DFT results

formula & symmetry & system & theory & remark & highest Γ-point phonon frequency [1/cm] & expt. \\
\hline
orthorhombic YNi$_4$Ge & Cmmm, #65 & - & PBEsol & without LO-TO splitting & 322 & - \\
hexagonal LaAgSn & P6$_3$mc, #186 & - & PET-MAD-S 1.6 (machine-learned potential) & without LO-TO splitting & 142 & - \\
trigonal Zn$_5$S$_4$Te & P3m1, #156 & - & Stillinger-Weber (force field) & without LO-TO splitting & 453 & - \\
orthorhombic CaMgRh$_2$N$_2$ & Fmmm, #69 & - & HSE06 & without LO-TO splitting & 859 & - \\
hexagonal Hf$_4$CuN$_2$S & P-6m2, #187 & - & PBEsol & without LO-TO splitting & 524 & - \\
CdMnCr4Se8 & F-43m & on the lattice of MgMnCr4Se8 & r2SCAN & without LO-TO splitting & 295 & - \\
orthorhombic PdO$_2$F & C222$_1$, #20 & - & HSE06 & without LO-TO splitting & 1167 & - \\
cubic GeSi$_5$N$_8$ & F-43m, #216 & +1.6% uniaxial strain along [111] & r2SCAN & without LO-TO splitting & 972 & - \\
monoclinic CuAg$_2$C$_3$N$_3$S$_3$ & Cm, #8 & +3.6% biaxial strain in the (001) plane & PBEsol & without LO-TO splitting & 2162 & - \\
orthorhombic CuGaSeTe & I2$_1$2$_1$2$_1$, #24 & - & PBEsol & without LO-TO splitting & 221 & - \\
orthorhombic TaSe$_2$F & Imma, #74 & - & PBEsol & without LO-TO splitting & 390 & - \\
cubic nickel disilicide & Fm-3m, #225 & +3% uniaxial strain along [110] & MACE-MPA-0 (machine-learned potential) & without LO-TO splitting & 282 & - \\
cinnabar-type cadmium telluride & P3$_1$21, #152 & +1% uniaxial strain along [1-100], other dimensions held & HSE06 & without LO-TO splitting & 158 & unstrained CdTe (F-43m): highest zone-centre phonon 141 cm⁻¹ (Raman scattering) \\
Be3ZnSe4 & P-43m & at 2.5 GPa & PBEsol & without LO-TO splitting & 574 & - \\
tetragonal TaMoVCrC$_2$ & P4mm, #99 & -2% uniaxial strain along [110] & HSE06 & without LO-TO splitting & 721 & - \\
monoclinic SnPtS$_2$TeSe & C2/m, #12 & +1.2% uniaxial strain along [010] & rVV10 & without LO-TO splitting & 280 & - \\
rock-salt yttrium nitride & Fm-3m, #225 & +1.5% uniaxial strain along [001] & PBEsol & without LO-TO splitting & 210 & - \\
monoclinic Mg$_3$ZnSeTe$_3$ & Pm, #6 & - & r2SCAN & without LO-TO splitting & 298 & - \\
Au$_{3}$Rb$_{2}$KCs$_{3}$I$_{3}$ & Cm, No. 8 & - & PET-MAD-S 1.6 (machine-learned potential) & without LO-TO splitting & 98 & - \\
trigonal silver aluminum sulfide & P3m1, #156 & -3% biaxial strain in the (0001) plane & r2SCAN & without LO-TO splitting & 474 & - \\
monoclinic K$_2$CaCd$_2$Te$_4$ & C2/m, #12 & - & PBEsol & without LO-TO splitting & 197 & - \\
cubic TiNbMoCo & F-43m, #216 & - & HSE06 & without LO-TO splitting & 252 & - \\
trigonal HgZnSe$_2$ & P3m1, #156 & on the lattice of HgZnS2 & r2SCAN & without LO-TO splitting & 273 & - \\
tetragonal Rb$_5$LiSOTe & P4mm, #99 & - & r2SCAN & without LO-TO splitting & 776 & - \\
hexagonal KAgSe & P6$_3$/mmc, #194 & - & PBEsol & without LO-TO splitting & 158 & - \\
In3Al3As2Sb4 & P3m1 & - & r2SCAN & without LO-TO splitting & 351 & - \\
rhombohedral Al$_2$B$_4$N$_5$Sb & R3, #146 & - & PET-OMAD-S (machine-learned potential) & without LO-TO splitting & 1165 & - \\
tetragonal Zn$_3$SnS$_4$ & I-42m, #121 & - & HSE06 & without LO-TO splitting & 305 & - \\
monoclinic Ca$_2$ZnC$_3$N$_6$ & C2/m, #12 & at 16 GPa & PBEsol & without LO-TO splitting & 2155 & - \\
orthorhombic HRhS$_2$ & Pmn2$_1$, #31 & +1% biaxial strain in the (010) plane & rVV10 & without LO-TO splitting & 2497 & - \\
rhombohedral Zn$_5$SSe$_4$ & R3m, #160 & - & PBEsol & without LO-TO splitting & 315 & - \\
cubic VIrGe & F-43m, #216 & - & PBEsol & without LO-TO splitting & 235 & - \\